Computed values

## tetragonal CsAg₂VO₄ in I4̄2m, #121
r2SCAN results
nearest neighbours (V–O): 1.73 Å
nearest neighbours (Ag–O): 2.37 Å
nearest neighbours (Cs–O): 2.95 Å

## YPu4O10 in I4/m
r2SCAN results
formation energy: -3.55 eV per atom

## CsNpF8 in P4/nmm
r2SCAN results
field gradient Vzz (Cs): 4.56 ×10²¹ V/m²
field gradient's asymmetry (Cs): 0.00
quadrupole coupling size (Cs): 0.378 MHz
highest NQR line (Cs): 0.081 MHz
field gradient Vzz (Np): 68.0 ×10²¹ V/m²
field gradient's asymmetry (Np): 0.00

## EuAl2S4 in Cccm
r2SCAN+U results
mean spins with what they induce (Eu): 6.98 μB

## tetragonal Sc₃HfZn₂ in P4/mmm, #123
r2SCAN results
remark: metallic, and in good metals electrons carry most of the heat
bulk over shear modulus: 1.64
longitudinal sound speed: 4.92 km/s
transverse sound speed: 2.86 km/s
mean sound speed: 3.17 km/s
Debye temperature: 347 K
minimum lattice thermal conductivity: 0.80 W/(m K)

## Hf2ZrCu4Ge4 in Immm
r2SCAN results
mean interband ε2 from 800 to 2500 nm: 24

## tetragonal V₆MnFe in I4/mmm, #139
r2SCAN results
largest spin moment within a sphere: 2.19 μB

## orthorhombic Sr₂CuSn₆ in Amm2, #38
r2SCAN results
width of hyperbolic range: 0.21 eV
mean interband ε2 from 800 to 2500 nm: 32

## monoclinic Tl₃DyBi₂Se₆ in C2/m, #12
r2SCAN+rVV10 results
remark: 4f levels left out
energy above hull: 3 meV/atom
density: 7.91 g/cm³
formation energy with spin-orbit coupling: -0.801 eV/atom

## orthorhombic B₆H₁₀ in Cmc2₁, #36
r2SCAN+rVV10 results
elastic constant (C44): 6.3 GPa
elastic constant (C55): 2.5 GPa
elastic constant (C66): 3.5 GPa

## monoclinic Tl₂Hg₃S₄ in C2/c, #15
HSE06 results
calculated least direct gap: 2.38 eV
calculated band gap with spin-orbit coupling: 2.23 eV
calculated least direct gap with spin-orbit coupling: 2.25 eV
experiment: optical gap = 2.05 eV (at an unstated temperature)

## MgSc2HfO6 in R3
r2SCAN results
hole mass (in the ab plane): 7.3 m_e
hole mass (along c): 4.9 m_e

## rhombohedral CsLiSr₂I₆ in R3, #146
r2SCAN+rVV10 results
formation energy: -1.74 eV per atom

## orthorhombic Na₂PuF₆ in Immm, #71
r2SCAN shifted to the HSE06 gap results
refractive index at long wavelengths: 1.51
electronic permittivity: 2.28
refractive index at 589 nm: 1.52
birefringence at long wavelengths: 0.037
birefringence at 589 nm: 0.038
Abbe number: 58

## monoclinic Pb₆S₅ in C2/m, #12
r2SCAN+rVV10 results
reflectance (450 nm): 46 %
reflectance (550 nm): 42 %
reflectance (633 nm): 35 %
reflectance (650 nm): 35 %

## Ca2MoO4F in C2/m
r2SCAN+U results
distance to the next valence band of its spin: 0.03 eV

## MgRuIrO6 in P-31c
r2SCAN results
field gradient Vzz (Mg): 0.03 ×10²¹ V/m²
field gradient Vzz (Ru): 4.88 ×10²¹ V/m²
field gradient's asymmetry (Ru): 0.00
quadrupole coupling size (Ru): 54.2 MHz
highest NQR line (Ru): 16.3 MHz
field gradient Vzz (O): 8.48 ×10²¹ V/m²

## Ag5AuTe6 in P-1
r2SCAN+rVV10 results
nearest neighbours (Au–Te): 2.67 Å
nearest neighbours (Ag–Te): 2.71 Å

## Ba2Rh2In in Immm
r2SCAN results
absorption of a small sphere in water (400 to 700 nm): 16 μm²/μm³
absorption of a small sphere in water (700 to 1350 nm): 6.0 μm²/μm³

## trigonal Hf₂Ni₄ZnIn in P3̄m1, #164
r2SCAN results
nearest neighbours (Ni–Zn): 2.49 Å
nearest neighbours (Ni–In): 2.52 Å
nearest neighbours (Hf–Ni): 2.59 Å

## monoclinic C₆H₅NO₂S₃ in P2₁/c, #14
r2SCAN results
r2SCAN gap without the coupling: 2.93 eV

## hexagonal Hf₄BiAs₂P in P6̄m2, #187
r2SCAN results
bulk modulus: 127 GPa

## Fe2AuCl6 in C2
r2SCAN+U+rVV10 results
mean Bader charge (Fe): 1.44 e
mean Bader charge (Au): 0.42 e
mean Bader charge (Cl): -0.55 e

## orthorhombic Mn₃VO₈ in Cmc2₁, #36
r2SCAN+U results
nearest neighbours (V–O): 1.87 Å
nearest neighbours (Mn–O): 1.89 Å